Calculated properties

Within GW (G0W0 from r²SCAN), AsNi2GaO6 (space group R3) (on the lattice of SbNi2GaO6) is found to have a calculated minimum direct band gap of 2.016 eV.
IrCuO4 (space group Cmmm) was studied in r²SCAN, where its ΔE_f equals -0.7 eV per atom.
Within HSEsol, C4H2N2O4 (space group P2_1/c) (at 1.5 GPa) is found to have a calculated electronic band gap of 3.7 eV.
Within rVV10, C6H2Cl4 (space group P21/c) is found to have a D_calc of 1.927 g/cm³, a nearest-neighbor distance averaged over all atoms of 1.408 Å, an a of 4.765 Å, a lattice parameter b of 10.84 Å, a c of 7.506 Å and a β (conventional cell) of 106.3 degrees. When it is measured, a = 3.796, b = 10.518 Å (single crystal, 173 K, single-crystal X-ray diffraction, on the paper's own axes).
Within N12, Zr3PdSi3 (space group C2/m) (+1.5% biaxial strain in the (001) plane) is found to have a near-Fermi-level density of states (DOS, window half-width ≈ 0.4 eV) of 0.472 states/eV per atom.
Within r²SCAN, Ti2SbBi (space group R-3m) is found to have a C13 of 69.28 GPa, a C33 of 123.3 GPa, a C44 of 64.06 GPa, a Poisson's ratio from the Hill-averaged bulk and shear moduli of 0.296, a speed of sound (longitudinal, polycrystalline) of 4.258 km s⁻¹ and a transverse sound velocity v_t of the polycrystalline aggregate of 2.292 km s⁻¹.
YCuSe2 (space group C2/m) was studied in HSE, where its ΔE_f equals -1.5 eV per atom.
SrP6 (space group Pm-3m) was studied in PET-OMat-S (machine-learned potential), where its ΔE_f equals 0.4 eV per atom.